When unstrained Cs2SnCl6 (Fm-3m) is measured, the volume is 30.78 Å³/atom (diffraction). When vacancy-ordered double perovskite Cs2SnCl6 in Fm-3m (+1.2% biaxial strain in the (001) plane) is calculated with PBEsol, the volume is 31.3 Å³/atom.
We ran r2SCAN+rVV10 on Pb3Zr2TiO9 in Amm2 (-1.5% biaxial strain in the (100) plane) and found that its volume is 13.5 Å³/atom.